DFT results

According to r²SCAN, Li substituting for Hg in Cd2HgZnTe4 [R3m] (1 in 4) has an a of 4.519 Å, a lattice parameter c of 44.94 Å, a mean dopant–neighbour distance over the 4 closest atoms of 2.716 Å and a relative change in volume per atom of -1.428 %.

According to r2SCAN+D3(BJ), Ta₂S [P4/nmm] has an a of 3.304 Å, a lattice parameter c of 9.197 Å, a mass density of 13.03 g/cc, a nearest-neighbor distance averaged over all atoms of 2.578 Å and an average spacing between neighboring layers of 9.197 Å.

At the r²SCAN level, a substitutional La impurity at the Y site (LaY) in YS₂ (yttrium disulfide) [C2/m] (1 in 8) shows an a of 8.853 Å, a cell length b of 4.334 Å, a lattice parameter c of 7.364 Å, a mean dopant–neighbour distance over the 7 closest atoms of 2.913 Å and a relative change in volume per atom of 1.989 %.

At the r²SCAN level, a substitutional N impurity at the As site (NAs) (site 2 of 2) in In₄P₂AsSb [Amm2] (1 in 4) shows an a of 4.278 Å, a cell length b of 8.578 Å, a lattice parameter c of 24.02 Å, a mean dopant–neighbour distance over the 4 closest atoms of 2.252 Å and a relative change in volume per atom of -3.684 %.

At the r²SCAN level, InSbO₂ [R-3m] shows an a of 3.307 Å, a lattice parameter c of 20.21 Å, a mass density of 6.989 g/cc, a nearest-neighbor distance averaged over all atoms of 2.219 Å and an average distance from Sb to its 2 nearest neighbors of 2.276 Å.

According to HSE06, KMgCl₃ (potassium magnesium chloride) [P4/mbm] has an a of 6.949 Å and a lattice parameter c of 5.066 Å.

According to r²SCAN, As substituting for Sb (next to 3 Ga and 1 In) in InGa3PSb3 [P1] (1 in 12) has an a of 4.261 Å, a cell length b of 7.397 Å, a lattice parameter c of 7.432 Å, a mean dopant–neighbour distance over the 4 closest atoms of 2.513 Å and a relative change in volume per atom of -1.534 %.

According to PBEsol, Fe6AlSi5 [Immm] has an a of 3.896 Å, a cell length b of 5.511 Å, a lattice parameter c of 11.68 Å, a mass density of 6.652 g/cc, a nearest-neighbor distance averaged over all atoms of 2.366 Å and a shortest nearest-neighbor distance of 2.358 Å.

At the r2SCAN+D3(BJ) level, a substitutional Cr impurity at the Si site (CrSi) in SiS₂ (silicon disulfide) [P2₁/c] (1 in 12) shows an a of 6.215 Å, a cell length b of 7.750 Å, a lattice parameter c of 5.879 Å, a mean dopant–neighbour distance over the 4 closest atoms of 2.188 Å and a relative change in volume per atom of 0.013 %.

According to r²SCAN, Ta2Si [Pnma] has an a of 6.730 Å, a cell length b of 3.487 Å and a lattice parameter c of 8.299 Å.

At the r²SCAN level, Pt substituting for Ir in IrAg2Zn5 [C2/m] (1 in 4) shows an a of 5.611 Å, a cell length b of 5.620 Å, a lattice parameter c of 7.920 Å, a mean dopant–neighbour distance over the 12 closest atoms of 2.723 Å and a relative change in volume per atom of 0.330 %.

At the PBEsol level, YFePdSi₂ [I-4m2] shows an a of 3.949 Å, a lattice parameter c of 9.899 Å, a mass density of 6.612 g/cc, a nearest-neighbor distance averaged over all atoms of 2.485 Å and a shortest nearest-neighbor distance of 2.345 Å.

At the r²SCAN level, CoNiSi [Pnma] shows an a of 4.924 Å, a cell length b of 3.648 Å, a lattice parameter c of 6.991 Å, a mass density of 7.706 g/cc, a nearest-neighbor distance averaged over all atoms of 2.285 Å and an average distance from Co to its 13 nearest neighbors of 2.511 Å. In the lab, CoNiSi (Pnma) shows a = 4.964 Å (powder, Guinier X-ray diffraction, on the paper's own axes).

According to r²SCAN, a substitutional B atom (BGe) in 2H-germanium (1 in 48) has an a of 3.964 Å, a lattice parameter c of 6.556 Å, a mean dopant–neighbour distance over the 4 closest atoms of 2.142 Å and a relative change in volume per atom of -2.091 %.

According to r²SCAN, Au substituting for Cu in LuCuAs2 [P4/nmm] (1 in 8) has an a of 3.842 Å, a lattice parameter c of 9.818 Å, a mean dopant–neighbour distance over the 8 closest atoms of 2.686 Å and a relative change in volume per atom of 1.275 %.

According to PBEsol, Co₂PtNi₃ [Amm2] has an a of 4.071 Å, a cell length b of 2.570 Å, a lattice parameter c of 13.02 Å, a mass density of 11.92 g/cc, a nearest-neighbor distance averaged over all atoms of 2.450 Å and a shortest nearest-neighbor distance of 2.416 Å.

At the r²SCAN level, a substitutional Ni impurity at the Al site (NiAl) in rhombohedral perovskite lanthanum aluminate (7.14% Ni) shows an a of 5.376 Å, a lattice parameter c of 13.12 Å, a mean dopant–neighbour distance over the 6 closest atoms of 1.941 Å and a relative change in volume per atom of 0.349 %.

According to r²SCAN, HfCrPt₆ [P4/mmm] has an a of 3.957 Å and a lattice parameter c of 7.923 Å.

According to r²SCAN, a substitutional Ca impurity at the Na site (CaNa) in NaGeP [R3m] (1 in 16) has an a of 3.645 Å, a mean dopant–neighbour distance over the 14 closest atoms of 3.382 Å and a relative change in volume per atom of -0.066 %.

At the r²SCAN level, Ca₂Zn₄GeSi₃ [C222] shows an a of 5.909 Å, a cell length b of 5.922 Å and a lattice parameter c of 10.44 Å.

At the r2SCAN+D3(BJ) level, Hf₂Sn₂S₃Se₅ [P3m1] shows an a of 3.735 Å and a lattice parameter c of 24.47 Å.

According to r²SCAN, RhPtNiAl3 [P4mm] has an a of 2.938 Å and a lattice parameter c of 9.128 Å.

According to HSE06, a substitutional Cl impurity at the F site (ClF) (site 1 of 3) in NiBiF₅ [C2/c] (1 in 20) (remark: not the ground state) has an a of 9.214 Å, a cell length b of 6.681 Å, a lattice parameter c of 8.009 Å, a mean dopant–neighbour distance over the 2 closest atoms of 2.346 Å and a relative change in volume per atom of 3.476 %.

At the r²SCAN level, Zr substituting for Ti in Ti2VAu [P42/mmc] (1 in 16) shows an a of 5.024 Å, a lattice parameter c of 5.003 Å, a mean dopant–neighbour distance over the 14 closest atoms of 2.953 Å and a relative change in volume per atom of 1.246 %.